Computed values

1. AgInSe2 (P3m1): PBE+D3(BJ) D(EF) 0.209 states/eV per atom
2. rock-salt CuO, 8 GPa: DFT-r2SCAN D(EF) 0.689 states/eV per atom, Fermi-surface average of vF 4.859 10⁵ m/s
3. VB (Fm-3m): DFT-PBEsol D(EF) 0.260 states/eV per atom, Fermi-surface average of vF 4.386 10⁵ m/s
4. MnWCoNi (Fmmm), -1.5% biaxial strain in the (001) plane: vdW-DF-cx D(EF) 1.344 states/eV per atom
5. Au2Cu2InAl (P-6m2): DFT-PBE D(EF) 0.198 states/eV per atom
6. SnGe (P6_3/mmc), 4.5 GPa: DFT-PBE (remark: doubtful) D(EF) 0.527 states/eV per atom
7. cubic NbN, lattice fixed to that of ZrN: DFT-PBEsol D(EF) 0.568 states/eV per atom, polycrystalline shear modulus in the Voigt-Reuss-Hill approximation 93.11 GPa, E_Hill 240.7 GPa, C11 384.5 GPa, C12 97.36 GPa, C44 69.19 GPa [experiment: unstrained NbN (Fm-3m): shear modulus = 165 GPa (Voigt average of elastic constants measured by neutron scattering), Young's modulus = 400 GPa (sound velocity), C11 = 608 GPa (295 K, neutron scattering), C12 = 134 GPa (295 K, neutron scattering), C44 = 117 GPa (295 K, neutron scattering)]
8. cubic ZrC: r2SCAN+rVV10 D(EF) 0.135 states/eV per atom, polycrystalline shear modulus in the Voigt-Reuss-Hill approximation 174.1 GPa, E_Hill 418.6 GPa, C11 485.1 GPa, C12 108.6 GPa, C44 165.3 GPa [experiment: shear modulus = 165 GPa (NaCl type), Young's modulus = 388 GPa (polycrystal, 298 K), C11 = 472 GPa (rock salt, single crystal), C12 = 98.7 GPa (single crystal, 298 K, carbon-deficient, ZrC0.89 to ZrC0.94), C44 = 159.3 GPa (cubic, single crystal, 298 K)]
9. Zr2SiGe (Pmmm): DFT-PBEsol D(EF) 0.406 states/eV per atom
10. RuSi2 (Fm-3m): DFT-PBE D(EF) 0.895 states/eV per atom, Fermi-surface average of vF 5.061 10⁵ m/s
11. YHfZr3AlN2 (P3m1): optB88-vdW D(EF) 0.627 states/eV per atom
12. Mn3Co3AsSbP (P-6), 5 GPa: DFT-PBE D(EF) 0.534 states/eV per atom, spin polarisation of the electronic states near the Fermi level -62.44 %, largest on-site spin moment 2.821 μB
13. fcc Pd: DFT-PBE D(EF) 2.596 states/eV per atom, Fermi-surface average of vF 2.501 10⁵ m/s, polycrystalline shear modulus in the Voigt-Reuss-Hill approximation 44.08 GPa, E_Hill 121.8 GPa, C44 64.92 GPa, aggregate shear-wave velocity VS 1.958 km/s [experiment: shear modulus = 44 GPa (ultrasonic pulse-echo overlap), Young's modulus = 112 GPa (fcc, 298 K), C44 = 71.37 GPa (single crystal, 293 K, ultrasonic), transverse speed of sound = 1900 m/s, or 1.9 km/s (fcc)]
14. SrPd5 (P6/mmm), lattice fixed to that of SrCu5: vdW-DF-cx (remark: doubtful) D(EF) 0.739 states/eV per atom
15. Sr2RuPbO6 (I4/m), lattice fixed to that of Sr2RuSnO6: DFT-PBE D(EF) 0.269 states/eV per atom, spin polarisation of the electronic states near the Fermi level -88.36 %, largest on-site spin moment 1.532 μB
16. Ba2HgFeS4 (P4/mmm), -1% biaxial strain in the (110) plane: DFT-PBEsol D(EF) 0.305 states/eV per atom, spin polarisation of the electronic states near the Fermi level -74.30 %, largest on-site spin moment 2.695 μB, strain energy Es 1.341 meV per atom, half-trace of the in-plane stress tensor (compression negative) -0.768 GPa
17. LaN (Fm-3m), lattice fixed to that of InN: LAK D(EF) 0.318 states/eV per atom, Fermi-surface average of vF 7.077 10⁵ m/s
18. Ta2NbSi6 (C222), (001)-plane biaxial strain: -1.5%, cell clamped out of plane: DFT (LDA) D(EF) 0.367 states/eV per atom
19. CdGeSe2 (I4/mcm), lattice fixed to that of CdGeS2: DFT (LDA) D(EF) 0.354 states/eV per atom
20. LaCo2As2 (I4/mmm), lattice fixed to that of LaCo2P2: DFT (LDA) D(EF) 1.208 states/eV per atom, largest on-site spin moment 0.000 μB
21. V2CO (R-3m), 3 GPa: DFT-r2SCAN D(EF) 0.475 states/eV per atom, Fermi-surface average of vF 4.432 10⁵ m/s
22. AgMnO2 (P63/mmc), on the lattice of AgNiO2: DFT-PBEsol D(EF) 0.625 states/eV per atom, spin polarisation of the electronic states near the Fermi level -66.69 %, largest on-site spin moment 2.159 μB
23. NbMoS4 (P-6m2), biaxially strained by +2% in the (0001) plane: WC D(EF) 0.460 states/eV per atom
24. PtPdCo2Si4 (Pm), -1% strain applied along the [010] axis: DFT-PBE D(EF) 0.266 states/eV per atom, strain energy Es 0.522 meV per atom, applied uniaxial stress (σ > 0 for tension) -1.106 GPa